Computed values

formula, symmetry, system, functional, atomic volume [Å3/atom], experimental value
Nd2NiO4, I4/mmm, +1% isotropic strain within the (110) plane, rigid-ion Morse (force field), 14, unstrained Nd2NiO4 (I4/mmm): volume = 12.96 Å³/atom (diffraction)